DFT results

| Crystal | Symmetry | Case | Functional | Remark | Highest zone-center phonon frequency [cm⁻¹] | experiment |
|---|---|---|---|---|---|---|
| tetragonal ordered Mg0.25Hg0.75Te | P-4m2 | - | r2SCAN | without LO-TO splitting | 258 | - |
| 2H-germanium | - | +2.4% biaxial strain parallel to (11-20) | vdW-DF3-opt2 | without LO-TO splitting | 268 | unstrained Ge (4-layer polytype, P63/mmc): highest zone-centre phonon = 299 cm⁻¹ (powder, Raman) |
| Cu2InGaTe4 | I-4 | - | MACE-MPA-0 (machine-learned potential) | without LO-TO splitting | 179 | - |
| orthorhombic GaAl2As3 | C2221 | - | r2SCAN | without LO-TO splitting | 387 | - |
| MgZrO3 | R3c | - | PET-OMAD-S (machine-learned potential) | without LO-TO splitting | 722 | - |
| orthorhombic Ga5N2As3 | Imm2 | - | PBEsol | without LO-TO splitting | 548 | - |
| tetragonal GaPSe4 | P-42c | at 1.5 GPa | PET-OMat-S+D3(BJ) (machine-learned potential) | without LO-TO splitting | 429 | - |
| Ti4InGa | C2/m | - | PBEsol | without LO-TO splitting | 284 | - |
| Sr2CuGa | R3m | - | HSE06 | without LO-TO splitting | 164 | - |
| rhombohedral ordered Sc0.5In0.5N | R3m | +0.75% strain applied along the [0001] axis | PBEsol | without LO-TO splitting | 583 | - |
| ZrTe | P-6m2 | +1.6% biaxial strain in the (10-10) plane | HSE06 | without LO-TO splitting | 206 | - |
| orthorhombic Ga5Sn | Cmmm | - | HSE06 | doubtful: it relaxed to a cell whose proportions differ from the given one's by over 8%; without LO-TO splitting | 134 | - |
| trigonal HfMo3C2N2 | P-3m1 | - | MACE-MPA-0 (machine-learned potential) | without LO-TO splitting | 541 | - |
| orthorhombic HfSnO4 | Cmmm | - | PBEsol | without LO-TO splitting | 762 | - |
| trigonal Ti2Sn3S7Se3 | P3m1 | - | r2SCAN+D3(BJ) | without LO-TO splitting | 372 | - |
| H2Ba2SOI2 | Cm | - | vdW-DF2 | without LO-TO splitting | 3440 | - |
| tetragonal Ga4NPSbAs | I-4 | - | r2SCAN | without LO-TO splitting | 530 | - |
| orthorhombic HfNbMo2C4 | Pmm2 | - | PBEsol | without LO-TO splitting | 684 | - |
| pyrochlore Lu2V2O7 | Fd-3m | at 9 GPa | MACE-MPA-0 (machine-learned potential) | without LO-TO splitting | 693 | - |
| BeGeSb2 | I-42d | - | r2SCAN | without LO-TO splitting | 499 | - |
| trigonal MgScZr | P3m1 | - | PBEsol | without LO-TO splitting | 227 | - |
| orthorhombic Nb11Os | Immm | - | r2SCAN | without LO-TO splitting | 238 | - |
| rhombohedral ordered In0.8Ga0.2P0.6As0.4 | R3m | - | PET-MAD-S 1.6 (machine-learned potential) | without LO-TO splitting | 335 | - |
| orthorhombic HfRuSi | Pnma | - | PBEsol | without LO-TO splitting | 410 | - |
| BiTaS4 | I41/a | - | r2SCAN | without LO-TO splitting | 433 | - |
| NaSrAlH6 | F-43m | +1.5% shear strain between [001] and [110] | r2SCAN | without LO-TO splitting | 1585 | - |
| cubic EuMgZnAl | F-43m | at 1.5 GPa | MACE-MPA-0 (machine-learned potential) | without LO-TO splitting | 231 | - |
| orthorhombic CuInSSe | I212121 | -2.25% strain applied along the [001] axis | LDA | without LO-TO splitting | 311 | - |
| AlInGa2S4Se2 | P1 | +0.8% uniaxial strain along [010] | PBEsol | without LO-TO splitting | 423 | - |
| AgCuGa2S2Te2 | C2 | - | PBEsol | without LO-TO splitting | 309 | - |
| AlBiSe | P21/m | +2.4% uniaxial strain along [010] | rVV10 | without LO-TO splitting | 359 | - |
| monoclinic molybdenum diphosphide (MoP2) | C2/m | -1.5% biaxial strain parallel to (001) | PET-OMat-S (machine-learned potential) | without LO-TO splitting | 468 | - |